- NaCl-type indium(III) arsenide: r²SCAN V/N 23 Å³/atom; vs measured: InAs (F-43m): volume 27.79 Å³/atom (diffraction)
- LiHgSn (space group P63/mmc, hexagonal): MACE-MPA-0 (machine-learned potential) formation energy per atom -0.2 eV per atom
- Hg2STe (space group P3m1): GGA-PBEsol (remark: doubtful) V/N 30 Å³/atom
- NbVO5 (space group Pmn21): r²SCAN orientationally averaged effective hole mass (harmonic average) 2.109 mₑ